{"compound": "monoclinic zirconium tetraiodide", "space_group": "No. 13", "method": "PBE+D3(BJ)", "mean atomic volume [Å^3/atom]": 39.8}
{"compound": "baddeleyite-type titanium dioxide", "method": "PBEsol", "mean atomic volume [Å^3/atom]": 9.6, "measured": "volume 8.68 Å³/atom (diffraction)"}